Q: What does r²SCAN+D3 give for B2 MgAg?
A: The elastic constant C33 is 97.0 GPa, the elastic constant C44 is 59.6 GPa and the elastic constant C66 is 59.6 GPa.
Measurements on MgAg (Pm-3m) find a C44 of 48 GPa (B2, single crystal, 298 K).

Q: What does PBE+U give for rhombohedral vanadium(III) oxide (remark: in the listed cell's axes, as a mean over any domains of the calculated C2/c structure)?
A: The elastic constant C11 is 312 GPa, the elastic constant C12 is 133 GPa, the elastic constant C13 is 144 GPa, the elastic constant C33 is 309 GPa, the elastic constant C44 is 89.6 GPa and the elastic constant C66 is 89.2 GPa.
As measured, V2O3 (R-3c) has a C11 of 216 GPa (trigonal, single crystal, 293 K, ultrasonic), a C12 of 71 GPa (trigonal, single crystal, 293 K, ultrasonic), a C13 of 148 GPa (trigonal, single crystal, 293 K, ultrasonic), a C33 of 332 GPa (trigonal, single crystal, 293 K, ultrasonic) and a C44 of 80 GPa (high-temperature metallic phase, 273 K).

Q: What does an optimally tuned hybrid with spin-orbit coupling give for CsCl-type cesium bromide (space group Pm-3m) (using the r2SCAN-rVV10 relaxed structure)?
A: The computed least direct gap is 7.41 eV.
In experiments on it, the band gap is 7.3 eV.

Task: estimate the MACE-MPA-0 (a learned potential that was trained on PBE), at its own relaxed structure and not DFT's result for K<sub>2</sub>Si<sub>4</sub>O<sub>9</sub> (potassium tetrasilicate) (space group P6<sub>3</sub>/m).
Answer: volume 12.4 Å³/atom
Experimentally, K2Si4O9 (P63/m) has a volume of 12.00 Å³/atom (diffraction).

Q: What does r²SCAN-L give for D024 HfPd3 (space group P63/mmc)?
A: The lattice constant a is 5.656 Å and the lattice constant c is 9.278 Å.
Measurements on HfPd3 (P63/mmc) find a = 5.593, c = 9.193 Å (D0_24).

Task: estimate the optB86b-vdW result for rutile-type osmium dioxide.
Answer: spin moment of Os 0.00 μB

Task: estimate the DFT-LDA result for Pb (lead) (space group Fm-3m).
Answer: bulk modulus 52 GPa
Experimentally, it has a bulk modulus of 43 GPa (fcc).

Task: estimate the optB88-vdW result for LiFePO<sub>4</sub> (LFP) (space group Pnma).
Answer: lattice constant a 10.309 Å, lattice constant b 6.010 Å and lattice constant c 4.700 Å
Measurements on it find a = 10.332, b = 6.01, c = 4.692 Å (diffraction, on the paper's own axes).

Q: What does r²SCANh give for Bi<sub>12</sub>GeO<sub>20</sub> (space group I23)?
A: The volume is 15.9 Å³/atom.
In the lab, it shows a volume of 15.82 Å³/atom (diffraction).

Task: estimate the rVV10 result for FeAl2O4 (space group Fd-3m).
Answer: computed band gap 0.00 eV

Q: What does BLYP give for Bi<sub>3</sub>(TeO<sub>6</sub>)(BO<sub>3</sub>) (space group P6<sub>3</sub>)?
A: The lattice constant a is 9.112 Å and the lattice constant c is 5.944 Å.
Measurements on it find a = 8.751, c = 5.898 Å (293 K, diffraction).

Q: What does RPBE give for GdCd<sub>4</sub>O(BO<sub>3</sub>)<sub>3</sub> (space group Cm)?
A: The spin moment of Gd is 6.79 μB.